Simulation summary

* cubic Li4PdYb (F-43m): HSE06 cell volume per atom 19 Å³/atom
* SrCaTi2N4 (P4mm): PET-OMat-S (machine-learned potential) cell volume per atom 14 Å³/atom
* tetragonal ordered Cd0.5Mg0.5O (P4/mmm): SevenNet-l3i5 (machine-learned potential) cell volume per atom 12 Å³/atom
* HfZr3Ga2 (Fmm2): PBEsol cell volume per atom 20 Å³/atom
* defect stannite zinc gallium selenide: MACE-MPA-0 (machine-learned potential) cell volume per atom 25 Å³/atom
* NbMo2Si6 (C222): MS-B86bl cell volume per atom 14 Å³/atom
* tetragonal Pd2Ti (I4/mmm), +3% uniaxial strain along [100]: LAK cell volume per atom 16 Å³/atom
* tetragonal AlRh3 (I4/mmm): r2SCAN cell volume per atom 14 Å³/atom
* L12 Rh3V, -2.4% uniaxial strain along [001]: HSE06 cell volume per atom 13 Å³/atom [observed: unstrained Rh3V (Pm-3m): volume = 13.66 Å³/atom (diffraction)]
* Ca2Zn2Al (Immm): HSE06 cell volume per atom 24 Å³/atom
* Hf3TiO8 (C2/m), -2.4% biaxial strain in the (001) plane: SevenNet-0 (machine-learned potential) cell volume per atom 12 Å³/atom
* tetragonal NiLiMg2 (P4/mmm): rMS-RPBEl cell volume per atom 16 Å³/atom